Calculated properties

Al7P2As5 in R3m, +1% biaxial strain in the (0001) plane, other dimensions held by GGA-PBE -> hole mass (harmonic mean over directions) 0.260 m_e
Ga$_2$AlN$_3$ in P3m1, no. 156 by PBE+D3(BJ) -> computed smallest direct gap 2.498 eV [measured: Ga2AlN3 (alloy, P63mc): band gap = 4.09 eV (film, photoluminescence peak)]
Ge4 S1 Se1 Te2 in No. 6 by HSE06@PBE -> computed band gap 0.6 eV
VReSTe3 in P3m1, at 1 GPa by r2SCAN+D3(BJ) -> density of states within about 0.2 eV of the Fermi level 0.977 states/eV per atom
TaSe$_2$ in R$\bar{3}$m, no. 166, same cell size and shape as TaS$_2$ by PBE+D3(BJ) -> density of states within about 0.2 eV of the Fermi level 0.484 states/eV per atom, mean Fermi velocity 6.021 10⁵ m/s
CoAl in R$\bar{3}$m, no. 166 by GGA-PBE -> resistivity times mean free path, ρλ (in the basal plane) 8.473 10⁻¹⁶ Ω m², resistivity times mean free path, ρλ (along c) 14.70 10⁻¹⁶ Ω m²
Pb$_2$SiN$_2$Cl$_2$ in C2/m, no. 12, at p = 2 GPa by GGA-PBE -> lattice constant a 11.26 Å, lattice constant b 3.770 Å, lattice constant c 6.916 Å, density 6.197 g/cm³, mean distance to the nearest neighbour 2.170 Å
Tm4Ni2InGe4 in C2/m by GGA-PBE -> lattice constant a 15.34 Å, lattice constant b 4.201 Å, lattice constant c 6.974 Å, β of the conventional cell 108.6 °
CsKPdBr4 in Pmmm by HSE -> computed smallest direct gap 2.570 eV
B1 LiCl, uniaxial [001] strain of -0.8% by GW (G0W0 from PBE) -> computed smallest direct gap 9.090 eV [measured: unstrained LiCl (Fm-3m): band gap = 9.4 eV]
rhombohedral Al$_4$C$_3$, uniaxial [0001] strain of +3% by GGA-PBEsol -> volume 12 Å³/atom [measured: unstrained Al4C3 (R-3m): volume = 11.42 Å³/atom (diffraction)]
CaPdCl6 in R-3 by PW91 -> formation energy -1.1 eV/atom